PBE0 run on magnesium zinc oxide MgZn2O3 [No. 164] finished: computed widest gap near the Fermi level = 4.133 eV, computed gap between filled and empty levels = 4.133 eV; vs observed: MgZn2O3 (alloy, P63mc): band gap = 3.99 eV (film, optical transmission)
GGA-PBEsol run on intermetallic Mo7Ag [No. 123], point defect C_i^0, supercell size: 32 atoms finished: density of states within about 0.4 eV of the Fermi level = 0.785 states/eV per atom
r²SCAN run on rhombohedral GeTe, point defect Fe_Ge, with 6.25% iron finished: net spin moment of the cell = 4 μB, largest spin moment on one atom = 3.426 μB
r²SCAN run on strontium manganese zirconium nitride SrMnZrN3 [No. 11], (010) surface, 9.9 Å thick film (remark: doubtful) finished: electron affinity = 2.82 eV
GGA-PBEsol run on In2Ga3P2Sb3 [No. 8] finished: bulk modulus = 56 GPa
PET-OMat-S (machine-learned potential) run on Hf5Ru4Zn [P4/mmm], neutral Zn vacancy, 40-atom cell, from the pure elements finished: formation energy = 1.55 eV
r²SCAN run on Ru3Co5 [Cmm2], neutral Co vacancy (next to 6 Co and 6 Ru), 32-atom cell finished: mean outward shift of the defect site's first shell of neighbours = -0.026 Å, largest shift of a host atom = 0.077 Å
SCAN+rVV10 run on yttrium platinum boride YPt6B2 [No. 191], point defect V_Y^0, supercell size: 54 atoms finished: density of states within about 0.4 eV of the Fermi level = 0.302 states/eV per atom
r2SCAN+D3(BJ)-ATM run on ZrS2Br2 [No. 12], two-dimensional structure, 1 monolayer (remark: doubtful: it includes the strain energy of another functional's geometry) finished: formation energy = -1.49 eV/atom
HSE run on (11-20) HgZn4SeTe4 surface [No. 160], 4.3 Å thick film finished: computed smallest direct gap = 2.881 eV
GGA-PBEsol run on awaruite (Ni3Fe), point defect Hf_Fe, sublattice concentration 1/8 finished: substitution energy = -1.10 eV
GGA-PBEsol run on Ba2OsHO6 [No. 8], point defect V_O^0 (site 1 of 5), supercell size: 30 atoms (remark: not the ground state) finished: net spin moment of the cell = 2.979 μB, largest spin moment on one atom = 0.412 μB